Computed values

When AuCu3-type ScIn3 in Pm-3m is calculated with r²SCAN, the bulk modulus B is 64 GPa.

When pyrite-type palladium disulfide in Pa-3, cubic is calculated with GGA-PBE, the D(E) averaged from about 0.4 eV below to about 0.4 eV above EF is 0.568 states/eV per atom.

We ran revPBE on NaNdS2 in R-3m, rhombohedral ((0001)-plane biaxial strain: +1%) and found that its magnetization M is 0.75 μ_B/atom.

We ran GGA-PBEsol on yttrium monoaluminate (YAlO3) in R-3c, rhombohedral and found that its E_form is -3.45 eV/atom. When YAlO3 (perovskite, Pnma) is measured, the formation enthalpy is -1813.4 kJ/mol (298 K).

We ran PET-OMAD-S+D3(BJ) (machine-learned potential) on PbGeP2 in P3m1, trigonal and found that its E_form is 0.19 eV/atom.

We ran PET-OMAD-S (machine-learned potential) on α-titanium (+0.5% strain applied along the [1-100] axis) and found that its lowest optical-branch frequency at the BZ center (negative for an imaginary mode) is 127.2 cm-1.

When AlB4N5 in R3m (+2% biaxial strain in the (10-10) plane) is calculated with GGA-PBEsol, the unit-cell parameter c is 33.55 Å, the mass density is 3.341 g/cc, the average nearest-neighbor distance is 1.591 Å, the shortest N–neighbor distance in the first coordination shell is 1.550 Å, the maximum first-shell N–neighbour separation r_max is 1.652 Å and the relative change in the (10-10) interplanar spacing is -0.683 %.

When L10 PtZn in P4/mmm, tetragonal (under 6 GPa) is calculated with GGA-PBE, the volume per atom is 14.2 Å^3/atom. In the lab, PtZn (P4/mmm) at ambient pressure shows a volume of 14.40 Å³/atom (diffraction).

When Mg3Zn5S4Se4 in Pm, monoclinic is calculated with MACE-MPA-0 (machine-learned potential), the volume per atom is 23.2 Å^3/atom.

When Co3NiC2 in Pm (+2.4% biaxial strain in the (001) plane, other dimensions held) is calculated with GGA-PBEsol, the D(E) averaged from about 0.2 eV below to about 0.2 eV above EF is 0.667 states/eV per atom and the average in-plane stress (tensile positive) is 12.81 GPa.

We ran WC on TaRePb2Si2 in C2/m, monoclinic and found that its D(E) averaged from about 0.2 eV below to about 0.2 eV above EF is 0.353 states/eV per atom.

We ran HSEsol on LaSnAlTiO6 in F-43m, cubic (+2% strain applied along the [111] axis) (remark: doubtful: the cell's symmetry or starting geometry may have kept it from a lower structure) and found that its calculated minimum direct band gap is 3.339 eV.